Crystal	Space group	System	Method	Remark	Result	measured
triclinic In₅AlSbAs₅	P1	-	r2SCAN meta-GGA	-	volume per atom 29 A^3/atom	-
tetragonal HgCs₂Se₂	I4/mmm	-	sX-LDA	-	computed band gap 2.2 eV	HgCs2Se2 (Pbam): band gap 2.9 eV (powder, diffuse reflectance)
Sr3CaS2O2	P4/mmm	-	AM05	-	directionally averaged hole effective mass (harmonic mean) 0.775 m0; G_VRH 42.75 GPa; aggregate Young's modulus Y (VRH) 104.5 GPa; highest Gamma-point phonon wavenumber of the calculated cell 320.0 cm^-1; ν (Hill average) 0.222; polycrystalline longitudinal sound velocity 5.624 km/s	-
MgYScHfO6	R3	-2.4% biaxial strain in the (0001) plane	DFT-LDA	-	volume per atom 11 A^3/atom	-
cubic antiperovskite Sr3GeO	Pm-3m	-	HSE06 hybrid DFT	-	computed min. direct gap 0.258 eV	-
Zr4AuAg	P4/mmm	-	optB86b-vdW	doubtful: it includes the strain energy of another functional's geometry	formation energy -0.3 eV per atom	-
LaFeGe3	I4mm	-2.25% biaxial strain in the (001) plane	r2SCAN meta-GGA	without LO-TO splitting	highest phonon wavenumber at q = 0 (without LO–TO splitting) 312 cm^-1	-
orthorhombic AlInGaZr	Pmmm	-	r2SCAN+SOC	-	volume per atom 19 A^3/atom	-
tetragonal BiCa₂K₂As	P4mm	(001)-plane biaxial strain: -0.75%	HSE06 hybrid DFT	-	computed band gap 1.6 eV	-
trigonal ordered Cd₀.₂₅Zn₀.₇₅S₀.₇₅Te₀.₂₅	P3m1	-	MACE-MPA-0 (machine-learned potential)	-	lowest optical phonon frequency at Γ (imaginary shown as negative) 33.26 cm^-1	-
tetragonal ordered RbMg₀.₅Cd₀.₅As	P4̄m2	-	PBEsol+SOC	-	computed min. direct gap 0.351 eV	-
orthorhombic GaZnPdRh	Cmm2	-	DFT (PBEsol)	-	density of states within about 0.4 eV of the Fermi energy 0.342 states/eV per atom	-
tetragonal Ni₂LuSi₂	I4/mmm	[100] axis strained uniaxially by -2%	PBEsol+DMFT	-	largest paramagnetic-state d-shell local moment at long times 0.075 μ_B; largest instantaneous d-shell magnetic moment 0.982 μ_B; m*/m_band 1.164	-
orthorhombic CoGe₂	Cmce	(001)-plane biaxial strain: +1.5%	r2SCAN meta-GGA	-	volume per atom 14 A^3/atom	-
hexagonal CuBiO₂	P6₃/mmc	-	DFT (PBEsol)	doubtful	total (electronic + ionic) dielectric constant 53	-
Sc4ZrO4	I4/m	-	DFT (PBEsol)	-	formation energy -2.7 eV per atom	-
monoclinic ZnPS₃	C2/m	-	HSE06+D3(BJ)	without LO-TO splitting	highest phonon wavenumber at q = 0 (without LO–TO splitting) 594 cm^-1	highest zone-centre phonon 578 cm⁻¹ (at room temperature, by Raman spectroscopy, on a single crystal)
cubic AlCoMnTa	F4̄3m	-	DFT (PBEsol)	-	polycrystalline longitudinal sound velocity 6.193 km/s; polycrystalline shear wave velocity 3.531 km/s; Debye temperature ΘD from the average sound velocity 501.0 K	-
tetragonal ordered MgSe₀.₅S₀.₅	P4/nmm	superlattice with 2/2 periodicity	r2SCAN+D4	-	volume per atom 19 A^3/atom	-
cubic Sn₂Pd	Fm3̄m	[001] axis strained uniaxially by +3%	DFT (PBEsol)	without LO-TO splitting	highest phonon wavenumber at q = 0 (without LO–TO splitting) 142 cm^-1	-
wurtzite BeTe	P6₃mc	at a pressure of 4 GPa	mTASK	-	computed min. direct gap 4.275 eV	BeTe (zinc blende, F-43m) at ambient pressure: smallest direct gap 4.1 eV (300 K, optical reflection)
InSeO3F	P21/m	-	r2SCAN+D3(BJ)-ATM	-	mean high-frequency relative permittivity 3.096; direction-averaged n(0) 1.760	-
rhombohedral Pb₂TeBr₂	R3̄m	-	vdW-DF3-opt2	-	bulk modulus 22 GPa	-
rhombohedral HgNa₂Rb₂P₂	R3̄m	-	r2SCAN meta-GGA	-	calculated density 3.417 g/cc; nearest-neighbor distance averaged over all atoms 2.870 angstrom; a-axis lattice constant 5.276 angstrom; lattice parameter c 28.99 angstrom; mean bond length between the Na site and its 9 nearest neighbours 3.432 angstrom	-
hexagonal Ni₅Fe	P6̄m2	-	PET-OMat-S (machine-learned potential)	-	bulk modulus 174 GPa	-
orthorhombic AuZr₂P	Amm2	-	AM05	-	formation energy -0.9 eV per atom	-
hexagonal Ga₂AgMg₆	P6̄2m	-	PET-OMat-S (machine-learned potential)	-	second-order elastic constant C44 21.33 GPa; ν (Hill average) 0.273; polycrystalline longitudinal sound velocity 4.738 km/s; polycrystalline shear wave velocity 2.648 km/s; Debye temperature ΘD from the average sound velocity 322.5 K	-
cubic AlBa₂AsO₆	Fm3̄m	-	rSCAN	-	electron effective mass 0.21 m0	-
rhombohedral Pb₃Pt₂Se₂Te₃	R3m	-	DFT-LDA	-	density of states within about 0.2 eV of the Fermi energy 0.417 states/eV per atom	-
IrPt2Al2	P-3m1	-	vdW-DF3-opt1	-	volume per atom 15 A^3/atom	-
MgCdAl4O8	F-43m	-	r2SCAN meta-GGA	-	electron effective mass 0.37 m0	-
CH2N4	P1	at 4 GPa	r2SCAN+D3(BJ)	-	lowest optical phonon frequency at Γ (imaginary shown as negative) 144.5 cm^-1	-